| Crystal | Symmetry | Case | Theory | Atomic volume [Å3/atom] | lab value |
|---|---|---|---|---|---|
| Ag2Cr2SnS6 | C2/m, no. 12 | ordered, space group C2/m, 67% unlike pairs | MACE-MPA-0 (machine-learned potential) | 22.7 | - |
| TaS2 | R-3m | - | BEEF-vdW | 21.3 | TaS2 (Fmm2): volume 35.06 Å³/atom (diffraction) |
| Rb2Cu2STe | Amm2, no. 38 | -3% uniaxial strain parallel to [010] | PBEsol | 32.6 | - |
| Al6GaP4As3 | R3m, no. 160 | under biaxial strain of +1.6% in the (0001) plane | PET-MAD-S 1.6 (machine-learned potential) | 22.0 | - |
| Pt2ZnGe2 | P-3m1, no. 164 | 8 GPa | HSEsol | 15.6 | - |
| C8H5NiS5 | P21, no. 4 | 6 GPa | r2SCAN+rVV10 | 11.1 | C8H5NiS5 (P21) at ambient pressure: volume 14.36 Å³/atom (293 K, diffraction) |
| In4SnSb2Se | Aem2, no. 39 | - | PET-OMAD-S (machine-learned potential) | 33.5 | - |
| Ba2PbWO6 | C2/m, no. 12 | - | r²SCAN | 16.2 | - |
| HfTiNi2Cu2In2 | P-4m2, no. 115 | ordered, space group P-4m2, 33% unlike pairs | MACE-MPA-0 (machine-learned potential) | 15.9 | - |
| Ca2PbCl6 | P-31m, no. 162 | under biaxial strain of +0.75% in the (0001) plane | PET-OMAD-S+D3(BJ) (machine-learned potential) | 27.0 | - |
| Pb2MgZnS4 | Pmmm, no. 47 | - | PBEsol | 21.7 | - |
| NaZn2AlSe4 | P1 | - | N12 | 24.3 | - |